r2SCAN+rVV10 run on trigonal InAl2Ga3N6 (space group P31m, #157) finished: longitudinal sound speed in the polycrystalline material = 7.804 km/s, speed of sound (shear waves, polycrystal) = 4.401 km/s, Debye temperature from elastic constants = 644.6 K
PET-OMAD-S (machine-learned potential) run on rhombohedral SiGe5N8 (space group R-3m, #166) finished: longitudinal sound speed in the polycrystalline material = 8.861 km/s, speed of sound (shear waves, polycrystal) = 5.461 km/s, Debye temperature from elastic constants = 842.9 K
PET-OMat-S+D3(BJ) (machine-learned potential) run on triclinic GaInAlAs3 (space group P1, #1) finished: longitudinal sound speed in the polycrystalline material = 4.676 km/s, speed of sound (shear waves, polycrystal) = 2.579 km/s, Debye temperature from elastic constants = 294.3 K
DFT-PBE run on orthorhombic SnSi2Ge3 (space group Cmc21, #36) finished: longitudinal sound speed in the polycrystalline material = 5.249 km/s, speed of sound (shear waves, polycrystal) = 3.174 km/s, Debye temperature from elastic constants = 361.1 K
GFN1-xTB (tight binding) run on zinc-blende gallium phosphide (space group F-43m, #216) finished: longitudinal sound speed in the polycrystalline material = 5.660 km/s, speed of sound (shear waves, polycrystal) = 3.163 km/s, Debye temperature from elastic constants = 371.0 K [expt.: longitudinal speed of sound 6.3 km/s, transverse speed of sound 3.75 km/s, Debye temperature 445 K (cubic, 300 K)]
DFT-PBE run on monoclinic In8TeSeS6 (space group Cm, #8) finished: longitudinal sound speed in the polycrystalline material = 2.624 km/s, speed of sound (shear waves, polycrystal) = 1.653 km/s, Debye temperature from elastic constants = 178.6 K
DFT-PBE run on Pt (space group Fm-3m) finished: longitudinal sound speed in the polycrystalline material = 3.949 km/s, speed of sound (shear waves, polycrystal) = 1.635 km/s, Debye temperature from elastic constants = 220.2 K [expt.: longitudinal speed of sound 3.96 km/s (298 K), transverse speed of sound 1690 m/s (fcc), Debye temperature 229 K (calorimetric, low-temperature limit)]
r2SCAN+D3(BJ) run on cubic Sr4SeS3 (space group Pm-3m, #221) finished: longitudinal sound speed in the polycrystalline material = 5.043 km/s, speed of sound (shear waves, polycrystal) = 2.997 km/s, Debye temperature from elastic constants = 325.3 K
GFN1-xTB (tight binding) run on orthorhombic Ge7Sn2Si (space group Imm2, #44) finished: longitudinal sound speed in the polycrystalline material = 4.697 km/s, speed of sound (shear waves, polycrystal) = 2.494 km/s, Debye temperature from elastic constants = 282.3 K
DFT (LDA) run on silicon-I finished: longitudinal sound speed in the polycrystalline material = 8.786 km/s, speed of sound (shear waves, polycrystal) = 5.206 km/s, Debye temperature from elastic constants = 633.6 K [expt.: longitudinal speed of sound 9.04 km/s, transverse speed of sound 5.35 km/s (298 K, isotropic average from elastic moduli), Debye temperature 650 K (diamond)]
DFT-PBE run on chlorargyrite (silver chloride) finished: longitudinal sound speed in the polycrystalline material = 3.080 km/s, speed of sound (shear waves, polycrystal) = 1.119 km/s, Debye temperature from elastic constants = 135.1 K [expt.: longitudinal speed of sound 3.132 km/s (rock salt, 293 K, Hill average of single-crystal constants, ultrasonic pulse), transverse speed of sound 1.206 km/s (rock salt, 300 K, Hill average of single-crystal constants, ultrasonic pulse), Debye temperature 180 K (calorimetric, Debye fit near T = 0.3 theta)]
DFT-r2SCAN run on rock-salt yttrium phosphide (space group Fm-3m, #225) finished: longitudinal sound speed in the polycrystalline material = 6.330 km/s, speed of sound (shear waves, polycrystal) = 3.826 km/s, Debye temperature from elastic constants = 443.3 K
DFT-PBE run on orthorhombic NiPd (space group Pmmn, #59) finished: longitudinal sound speed in the polycrystalline material = 4.936 km/s, speed of sound (shear waves, polycrystal) = 2.367 km/s, Debye temperature from elastic constants = 334.4 K
DFT-PBEsol run on CaY2TeSe3 (space group Pm) finished: longitudinal sound speed in the polycrystalline material = 4.051 km/s, speed of sound (shear waves, polycrystal) = 2.395 km/s, Debye temperature from elastic constants = 257.2 K
PBE+D3(BJ) run on zinc-blende gallium antimonide (space group F-43m, #216) (remark: doubtful) finished: longitudinal sound speed in the polycrystalline material = 3.320 km/s, speed of sound (shear waves, polycrystal) = 1.216 km/s, Debye temperature from elastic constants = 133.5 K [expt.: longitudinal speed of sound 4.26 km/s (298 K), transverse speed of sound 2.52 km/s, Debye temperature 265 K (bulk value)]
PET-OMAD-S (machine-learned potential) run on In6Al5GaP10As2 (space group P1) finished: longitudinal sound speed in the polycrystalline material = 5.341 km/s, speed of sound (shear waves, polycrystal) = 2.887 km/s, Debye temperature from elastic constants = 336.6 K
DFT-PBE run on zinc-blende CdS (space group F-43m) finished: longitudinal sound speed in the polycrystalline material = 4.324 km/s, speed of sound (shear waves, polycrystal) = 1.984 km/s, Debye temperature from elastic constants = 225.6 K [expt.: CdS (P63mc): Debye temperature 215 K (from elastic constants, low-temperature limit, T = 0); CdS (hexagonal, point group 6mm, P63mc): transverse speed of sound 1800 m/s (single crystal, shear mode); CdS (wurtzite, P63mc): longitudinal speed of sound 4.24 km/s]
PET-OMat-S (machine-learned potential) run on cubic Au (gold) (space group Fm-3m, #225) finished: longitudinal sound speed in the polycrystalline material = 2.722 km/s, speed of sound (shear waves, polycrystal) = 0.389 km/s, Debye temperature from elastic constants = 50.63 K [expt.: longitudinal speed of sound 3.39 km/s, transverse speed of sound 1200 m/s, or 1.2 km/s (293 K, hard drawn), Debye temperature 170 K (fcc, 298 K)]
DFT-PBEsol run on NaLi5Cl4Br2 (space group C2/m) finished: longitudinal sound speed in the polycrystalline material = 4.570 km/s, speed of sound (shear waves, polycrystal) = 2.674 km/s, Debye temperature from elastic constants = 333.7 K
DFT-PBEsol run on monoclinic Cd2MgC3N6 (space group C2/m, #12) finished: longitudinal sound speed in the polycrystalline material = 5.691 km/s, speed of sound (shear waves, polycrystal) = 2.526 km/s, Debye temperature from elastic constants = 367.5 K
DFT-PBEsol run on monoclinic In2TeS2 (space group Cc, #9) finished: longitudinal sound speed in the polycrystalline material = 2.940 km/s, speed of sound (shear waves, polycrystal) = 1.655 km/s, Debye temperature from elastic constants = 178.9 K
DFT-PBE run on monoclinic Bi2AuAgK4 (space group C2/m, #12) finished: longitudinal sound speed in the polycrystalline material = 2.245 km/s, speed of sound (shear waves, polycrystal) = 1.217 km/s, Debye temperature from elastic constants = 121.6 K
DFT-PBEsol run on monoclinic SnGeSi2O8 (space group Pm, #6) finished: longitudinal sound speed in the polycrystalline material = 8.828 km/s, speed of sound (shear waves, polycrystal) = 5.050 km/s, Debye temperature from elastic constants = 794.9 K
DFT-PBEsol run on tetragonal CdMgGe2P4 (space group I-4, #82) finished: longitudinal sound speed in the polycrystalline material = 5.502 km/s, speed of sound (shear waves, polycrystal) = 2.957 km/s, Debye temperature from elastic constants = 350.6 K
r2SCAN+rVV10 run on rhombohedral ScAlO3 (scandium aluminate) (space group R3c, #161) finished: longitudinal sound speed in the polycrystalline material = 9.169 km/s, speed of sound (shear waves, polycrystal) = 5.196 km/s, Debye temperature from elastic constants = 806.9 K [expt.: ScAlO3 (perovskite, Pnma): longitudinal speed of sound 10.08 km/s (isotropic aggregate value), transverse speed of sound 5.72 km/s (isotropic aggregate)]
DFT-PBEsol run on spinel Y2MgS4 (space group Fd-3m) finished: longitudinal sound speed in the polycrystalline material = 5.473 km/s, speed of sound (shear waves, polycrystal) = 2.677 km/s, Debye temperature from elastic constants = 310.0 K
DFT-PBEsol run on monoclinic Zn3Si2GeN6 (space group C2/m, #12) finished: longitudinal sound speed in the polycrystalline material = 7.847 km/s, speed of sound (shear waves, polycrystal) = 4.271 km/s, Debye temperature from elastic constants = 685.0 K
DFT-PBEsol run on monoclinic Al4PAsSb2 (space group Cm, #8) finished: longitudinal sound speed in the polycrystalline material = 5.377 km/s, speed of sound (shear waves, polycrystal) = 3.009 km/s, Debye temperature from elastic constants = 339.6 K
PBE+D3 run on cubic cadmium telluride finished: longitudinal sound speed in the polycrystalline material = 3.163 km/s, speed of sound (shear waves, polycrystal) = 1.494 km/s, Debye temperature from elastic constants = 152.9 K [expt.: longitudinal speed of sound 3.35 km/s (zincblende), transverse speed of sound 1.7 km/s (zincblende, 300 K), Debye temperature 163 K (sphalerite, 0 K)]
MACE-MPA-0 (machine-learned potential) run on orthorhombic Al2B4P5N (space group C222, #21) finished: longitudinal sound speed in the polycrystalline material = 8.409 km/s, speed of sound (shear waves, polycrystal) = 4.612 km/s, Debye temperature from elastic constants = 650.3 K
PET-OMAD-S+D3(BJ) (machine-learned potential) run on monoclinic Ga4In4As7P (space group Pm, #6) finished: longitudinal sound speed in the polycrystalline material = 4.335 km/s, speed of sound (shear waves, polycrystal) = 2.327 km/s, Debye temperature from elastic constants = 267.5 K
DFT-PBE run on orthorhombic AlNaK2AsP (space group Ima2, #46) finished: longitudinal sound speed in the polycrystalline material = 4.227 km/s, speed of sound (shear waves, polycrystal) = 2.517 km/s, Debye temperature from elastic constants = 276.8 K